- hexagonal niobium sulfide (NbS₂) [No. 187], at 3 GPa: LDA density of states within about 0.2 eV of the Fermi level 0.905 states/eV per atom, mean Fermi velocity 2.603 10⁵ m/s
- triclinic C₁₂H₁₂N₂Se₂ [No. 2]: rVV10 formation energy -0.05 eV/atom
- tetragonal intermetallic TaPdNi₂ [No. 123]: MS1 (remark: doubtful: it includes the strain energy of another functional's geometry) formation energy -0.22 eV/atom
- tetragonal intermetallic Hf₂CoIn [No. 123], antiferromagnetic order between adjacent (110) planes: HSE06 magnetic moment 0.00 μB/atom
- YSc3InN5 [Imm2]: PBEsol volume 12.1 Å³/atom
- C12H16Cl2CuN4O8 [P-1]: HSE06+D3(BJ) volume 9.7 Å³/atom [measured: volume 9.97 Å³/atom (293 K, diffraction)]
- UCoAl4 [P-62m]: PBEsol theoretical band gap 0.00 eV
- monoclinic lithium iridium oxide (Li₅IrO₄) [No. 12]: PBEsol+SOC largest spin moment on one atom 0.502 μB, largest orbital moment on one atom, in size 0.227 μB
- hexagonal TaB₂: r2SCAN volume 9.1 Å³/atom [measured: volume 8.93 Å³/atom (diffraction)]
- monoclinic intermetallic Ir₃RhAl₄ [No. 10]: LDA (VWN) density of states within about 0.2 eV of the Fermi level 0.510 states/eV per atom
- Mg2LaTaO6 [R-3], at 10 GPa: HSE06 onset of strong absorption (10 per μm) 6.189 eV, reflectance at 589 nm 10.53 %, refractive index at 589 nm 1.961, extinction coefficient at 589 nm 0.000, refractive index at 193 nm 3.085, extinction coefficient at 193 nm 0.581
- triclinic Li₂BeSiTe₄ [No. 1], (001) plane strained biaxially by +4.5%, remaining dimensions unchanged: HSE06 theoretical band gap 1.43 eV
- C14H14N4O6 [P-1], at 6 GPa: r2SCAN+rVV10 theoretical smallest direct gap 2.376 eV
- rhombohedral intermetallic Ru₃Co₂Ag₅ [No. 166]: r2SCAN (remark: doubtful: it includes the strain energy of another functional's geometry) formation energy 0.75 eV/atom
- rhombohedral CBrN [No. 160]: SevenNet-0+D3(BJ) (machine-learned potential) lowest optical phonon at the zone centre (negative if imaginary) 84.74 cm⁻¹
- orthorhombic intermetallic Mo₃Ni₅ [No. 25]: PET-OMat-S (machine-learned potential) shear modulus (Hill average) 66.24 GPa, Young's modulus (Hill average) 180.2 GPa, Poisson's ratio (Hill average) 0.360, longitudinal speed of sound in a polycrystal 5.638 km/s, transverse speed of sound in a polycrystal 2.634 km/s, elastic Debye temperature 379.1 K
- hexagonal intermetallic EuNi₅ [No. 191]: PBEsol density of states within about 0.2 eV of the Fermi level 2.095 states/eV per atom, spin polarisation near the Fermi level 73.72 %, largest spin moment on one atom 6.377 μB
- orthorhombic BeAg₂GeSe₄ [No. 40]: r2SCAN-L density of states within about 0.4 eV of the Fermi level 0.395 states/eV per atom
- tetragonal hafnium vanadium oxide (HfVO₄) [No. 109], [100] axis strained uniaxially by +1.5%: PBEsol volume 11.1 Å³/atom
- tetragonal intermetallic CdMn₂Rh₃ [No. 123]: r2SCAN density 9.984 g/cm³, mean distance to the nearest neighbour 2.635 Å, lattice constant a 3.038 Å, lattice constant c 9.566 Å, mean distance from the Cd site to its 14 nearest neighbours 2.950 Å
- hexagonal intermetallic TiCu₂Al [No. 194]: PET-OMat-S (machine-learned potential) elastic constant C44 63.01 GPa, Poisson's ratio (Hill average) 0.272, longitudinal speed of sound in a polycrystal 6.106 km/s, transverse speed of sound in a polycrystal 3.417 km/s, elastic Debye temperature 468.5 K
- Ti2CrSi6 [C222]: PBEsol volume 13.1 Å³/atom
- monoclinic potassium bismuth niobium selenide (KBi₂NbSe₆) [No. 12]: HSE06 theoretical band gap 0.63 eV
- monoclinic Ba₂AlGeP [No. 11]: PBEsol (remark: without LO-TO splitting) highest zone-center phonon 447 cm-1